When monoclinic CaZnP (No. 12) is calculated with HSE12s, the atomic volume is 21.5 Å³ per atom. We ran SevenNet-l3i5 (machine-learned potential) on RhNiAl2 (Fm-3m) and found that its bulk modulus B is 169 GPa. We ran PET-OMat-S (machine-learned potential) on AgCuAl (Cc) and found that its lowest zone-center optical phonon frequency (negative if imaginary) is 79.02 cm-1. When orthorhombic In₄S₄TeSe (No. 44) is calculated with DFT (r2SCAN) (remark: doubtful), the hole effective mass m_h* harmonically averaged over directions is 3.022 m0. When monoclinic Ba₂LaNbO₆ (No. 12) (-2% uniaxial strain along [100]) is calculated with hybrid DFT (HSE06), the longest La bond length in the first coordination shell is 2.388 angstrom and the average transverse strain is 0.593 %. When trigonal Ti₃Al₃Si₂C₄ (No. 164) is calculated with AM05, the atomic volume is 11.7 Å³ per atom. When monoclinic In₄BNP₄ (No. 8) is calculated with DFT (LDA) (remark: doubtful: it includes the strain energy of another functional's geometry), the formation enthalpy is -0.09 eV per atom. When rhombohedral tantalum diselenide (TaSe₂) (No. 166) (-2.25% uniaxial strain along [11-20]) is calculated with HSE06+D3(BJ), the near-Fermi-level density of states (DOS, window half-width ≈ 0.2 eV) is 0.400 states/eV per atom, the mean Fermi velocity ⟨v_F⟩ is 6.817 10⁵ m/s, the strain energy per atom is 4.749 meV atom⁻¹ and the stress along the uniaxial loading direction (positive for tension) is -3.399 GPa. When orthorhombic HfTaGa (No. 69) is calculated with MACE-MPA-0 (machine-learned potential) (remark: without LO-TO splitting), the maximum zone-center phonon frequency (no LO-TO splitting) is 187 cm-1. When BaSr2NiO4 (C2/c) is calculated with PBEsol+DMFT, the long-time d-shell moment in the paramagnet (maximum over sites) is 1.869 μ_B and the max. d-shell μ_inst is 1.915 μ_B. We ran DFT (r2SCAN) on rhombohedral CdB (No. 166) and found that its computed band-gap energy is 0.00 eV. In the lab, V (Im-3m) shows a bulk modulus of 157 GPa (298 K, ultrasonic pulse superposition). When cubic vanadium (V) (No. 229) is calculated with DFT (LDA), the bulk modulus B is 210 GPa. When tetragonal In₃Al₂As₅ (No. 119) is calculated with B3PW91, the computed lowest direct band-gap energy E_dir is 1.402 eV. We ran DFT (r2SCAN) on tetragonal ZrNbGe₂Sb₂ (No. 99) (-3% biaxial strain in the (001) plane, other dimensions held) and found that its avg. NN distance r_NN is 2.744 angstrom, its shortest Ge–neighbor distance in the first coordination shell is 2.588 angstrom and its longest Ge bond length in the first coordination shell is 2.823 angstrom. When triclinic PdPtS₄Cl₄ (No. 2) is calculated with PET-OMAD-S+D3(BJ) (machine-learned potential), the Hill-averaged shear modulus G_H is 23.09 GPa, the VRH-averaged elastic modulus E is 58.30 GPa, the frequency of the highest optical mode at Γ in the computed cell is 448.6 cm-1, the ΔE_mix vs. C2/m PtS₂Cl₂ and C2/m PdS₂Cl₂ is -1.117 meV atom⁻¹ and the Poisson's ratio from the Hill-averaged bulk and shear moduli is 0.263. When monoclinic SrTaO₂ (No. 12) is calculated with PET-OMat-S (machine-learned potential), the frequency of the highest optical mode at Γ in the computed cell is 406.5 cm-1.